## brookite TiO2 in Pbca, (010) surface, 13.9 Å film
PBE results
ionization energy: 7.74 eV
lab value: TiO2 (phase not stated): ionisation energy = 7.3 eV

## Ta$_{2}$WRu in P4/mmm
MACE-MPA-0 (machine-learned potential) results
remark: without LO-TO splitting
highest zone-center phonon frequency: 195 cm-1

## BiSbTe3 in C2/m, sheet, 1 layer
PET-OMat-S+D3(BJ) (machine-learned potential) results
cleavage energy: 0.39 J/m2

## In$_{2}$Ga$_{2}$AlP$_{5}$ in Cm
PET-OMAD-S (machine-learned potential) results
remark: without LO-TO splitting
highest zone-center phonon frequency: 419 cm-1

## PbSnI$_{4}$ in P2/m, two-dimensional crystal, 1 monolayer
PBEsol+D3 results
ionization energy: 5.97 eV

## Pb$_{3}$Sn(0001) surface in P6$_{3}$/mmc, 11.3 Å thick layer
PW91 results
theoretical band gap: 0.00 eV

## TiVO$_{4}$(100) surface in Pmn2$_{1}$, 7.3 Å thick layer
r2SCAN results
ionization energy: 4.46 eV

## WMoGe$_{2}$Si$_{2}$ in P4mm, neutral tungsten vacancy ($\mathrm{V_{W}}$), 24-atom cell, μ$_{i}$ = μ$_{i}$(pure element)
PBEsol results
formation energy: 2.81 eV

## Ir2SbAsS2 in P21
PBEsol results
volume: 17.2 Å³/atom

## Fe$_{2}$CoNi$_{2}$ in I4/mmm, gallium at the nickel position ($\mathrm{Ga_{Ni}}$), 1/10 substitution
r2SCAN results
remark: doubtful: it includes the strain energy of another functional's geometry
substitution energy: -0.59 eV

## ZrTaN$_{2}$ in C2/m
r2SCAN results
density of states within about 0.2 eV of the Fermi level: 0.305 states/eV per atom

## TaNbWS$_{6}$ in Cm, two-dimensional crystal, 1 monolayer
optB88-vdW results
remark: doubtful: it includes the strain energy of another functional's geometry
formation energy: -1.14 eV/atom

## Fe$_{3}$PtPd$_{2}$ in P4/mmm
PBE results
volume: 13.9 Å³/atom

## Sc$_{5}$InN$_{6}$(100) surface in C2/m, 14.3 Å thick layer
SevenNet-0 (machine-learned potential) results
surface energy: 2.30 J/m2

## Si$_{3}$GeSn$_{2}$(11$\bar{2}$0) surface in P3m1, 8.4 Å slab, dangling bonds saturated with H
HSE06 results
theoretical smallest direct gap: 1.873 eV

## GeSiO4 in C2221, neutral Si-on-Ge antisite, 24-atom cell, from the pure elements
PBE results
formation energy: -3.74 eV

## FeMo in Pm-3m
SevenNet-0 (machine-learned potential) results
energy of mixing from Mo and Fe in the Im-3m structure: 69.55 meV/atom

## Ni$_{2}$GeSi in Pmc2$_{1}$
PBE results
formation energy: -0.38 eV/atom

## cubic spinel cadmium indate, neutral oxygen vacancy ($\mathrm{V_{O}}$), 28-atom cell, μ$_{i}$ = μ$_{i}$(pure element)
SevenNet-0+D3(BJ) (machine-learned potential) results
formation energy: 3.97 eV

## Na$_{3}$LiS$_{6}$ in Cm
PBEsol results
mean distance from Na to its 8 nearest neighbours: 2.989 Å
mean distance from Li to its 8 nearest neighbours: 2.884 Å

## 2H-tungsten disulfide in P6$_{3}$/mmc, two-dimensional crystal, 2-layer
LDA results
ionization energy: 5.58 eV
lab value: WS2 (R3m): ionisation energy = 5.74 eV (film, 1 layer)

## InP (indium phosphide), thin (110)-oriented layer, approximately 10 Å thick, with N on the outermost P sites
PBEsol results
ionization energy: 4.79 eV

## beta-iron monoboride
PBE results
remark: doubtful: it includes the strain energy of another functional's geometry
formation energy: -0.37 eV/atom
lab value: formation enthalpy = -71.2 kJ/mol (orthorhombic)

## Al2In4P2As3Sb in P1
PBE results
volume: 27.3 Å³/atom

## wurtzite aluminum nitride(10$\bar{1}$0) surface in P6$_{3}$mc, 10.8 Å thick layer
revTPSS results
remark: doubtful: it includes the strain energy of another functional's geometry
surface energy: 2.26 J/m2

## TaNbC$_{2}$ in P$\bar{6}$m2
PBEsol results
lowest optical phonon at the zone centre (negative if imaginary): 120.0 cm⁻¹

## B2 CoAl in Pm-3m, (110) surface, 3.9 Å film
PBE results
work function: 4.71 eV

## CdZn$_{2}$O$_{3}$ in Cm, manganese at the zinc position ($\mathrm{Mn_{Zn}}$) (site 4 of 4), doped with 25% manganese
r2SCAN results
net spin moment of the cell: 4.959 μB
largest spin moment on one atom: 4.392 μB

## CdI2-type iron(II) iodide, two-dimensional crystal, 3-layer
rev-vdW-DF2 results
density of states within about 0.2 eV of the Fermi level: 1.105 states/eV per atom
spin polarisation near the Fermi level: -96.61 %
largest spin moment on one atom: 3.361 μB

## NaLiN$_{2}$O$_{6}$ in R$\bar{3}$, calcium at the lithium position ($\mathrm{Ca_{Li}}$), 1/4 substitution
SevenNet-l3i5 (machine-learned potential) results
substitution energy: -2.55 eV

## ZrHf$_{2}$TiO$_{8}$ in C222
PBE results
theoretical band gap: 2.95 eV

## AlBN2 in Imm2
PBE+D3(BJ) results
formation energy: -0.94 eV/atom